DFT results

rubidium copper telluride RbCuTe in P4/nmm, No. 129, +1% biaxial strain in the (001) plane
functional: PBE+D3
volume per atom: 30 Å^3/atom

InFe3Ga2O9 in Cmcm
functional: PBE+U
volume per atom: 11 Å^3/atom

lutetium scandium aluminum oxide Lu2ScAlO6 in P4/mmm, No. 123
functional: DFT (PBE)
volume per atom: 11 Å^3/atom

Al4PAs3 in Pmm2, -2.4% biaxial strain in the (001) plane
functional: GFN1-xTB (tight binding)
volume per atom: 21 Å^3/atom

TiMoN2 in P3m1
functional: PET-OMat-S (machine-learned potential)
volume per atom: 10 Å^3/atom

Mg2CdZnO4 in P3m1, -1% biaxial strain in the (11-20) plane
functional: PET-OMat-S (machine-learned potential)
volume per atom: 13 Å^3/atom

sodium lanthanum tin oxide NaLaSn2O6 in Fm-3m, No. 225
functional: DFT (r2SCAN)
volume per atom: 13 Å^3/atom

TiSiN2O in Cc
functional: SevenNet-0+D3(BJ) (machine-learned potential)
volume per atom: 14 Å^3/atom

Li5Cl4Br in Immm
functional: PET-OMAD-S (machine-learned potential)
volume per atom: 17 Å^3/atom

MoSiC2 in P-4m2
functional: DFT (PBE)
volume per atom: 12 Å^3/atom

WC-type niobium mononitride
functional: DFT (r2SCAN)
volume per atom: 11 Å^3/atom
lab value: volume 10.44 Å³/atom (diffraction)

In4Te2SeS in P3m1, -1.5% biaxial strain in the (0001) plane
functional: SevenNet-l3i5+D3(BJ) (machine-learned potential)
volume per atom: 32 Å^3/atom

dihafnium nitride in P42/mnm, No. 136, -1.2% biaxial strain in the (110) plane
functional: DFT (PBEsol)
volume per atom: 15 Å^3/atom

Pt2Ni2GeSi3 in Pm
functional: PET-OMat-S (machine-learned potential)
volume per atom: 14 Å^3/atom

yttrium orthotantalate in P-4m2, No. 115, at 6 GPa
functional: MACE-MPA-0 (machine-learned potential)
volume per atom: 11 Å^3/atom
lab value: YTaO4 (P2/c) at ambient pressure: volume 12.22 Å³/atom (diffraction)

In in Fm-3m
functional: DFT (PBEsol)
volume per atom: 26 Å^3/atom
lab value: In (I4/mmm): volume 25.49 Å³/atom (diffraction)